- Al6PtNi3Ru2 (space group P4/mmm, #123): BLYP density of states within about 0.4 eV of the Fermi level 0.372 states/eV per atom
- Ge9Sn (space group I-4, #82), under biaxial strain of -1.6% in the (001) plane: hybrid DFT (HSE06) theoretical smallest direct gap 0.687 eV [experimental value: Ge0.9Sn0.1 (alloy, Fd-3m): smallest direct gap 0.53 eV (film, 59 nm, 82 K, photovoltage spectroscopy)]